Calculated properties

* cubic SrTiO3 [Pm-3m]: TPSS (remark: doubtful: it includes the strain energy of another functional's geometry) energy relative to the R3m structure -0.19 meV/atom
* LaYCr$_2$O$_6$ [R3, rhombohedral], pressure: 5 GPa: DFT (PBE) largest spin moment on one atom 2.500 μB
* ScN [P$\bar{6}$m2, hexagonal]: DFT (PBEsol) volume 11 Å³ per atom; vs expt.: ScN (Fm-3m): volume = 10.94 Å³/atom (diffraction)
* TiTaRu4 [F-43m]: MACE-MPA-0 (machine-learned potential) (remark: without LO-TO splitting) highest zone-center phonon 331 cm⁻¹
* 2H-ZnS: DFT (r2SCAN) (remark: doubtful; without LO-TO splitting) highest zone-center phonon 340 cm⁻¹; vs expt.: ZnS (F-43m): highest zone-centre phonon = 277 cm⁻¹ (Raman scattering at room temperature)
* Pb₂RuSnO₆ [P4/mmm]: DFT (PBE) density of states within about 0.2 eV of the Fermi level 0.341 states/eV per atom, spin polarisation near the Fermi level -7.87 %, largest spin moment on one atom 0.833 μB
* Cs$_2$SnI$_6$ [Fm$\bar{3}$m, cubic], uniaxial strain ∥ [001]: +2%: PET-OMAD-S+D3(BJ) (machine-learned potential) volume 39 Å³ per atom; vs expt.: unstrained Cs2SnI6 (Fm-3m): volume = 43.67 Å³/atom (293 K, diffraction)
* K$_4$Ag$_2$AsBi [Amm2, orthorhombic], +3% (001) biaxial strain, out-of-plane dimension fixed: HSE06@PBE calculated band gap 1.4 eV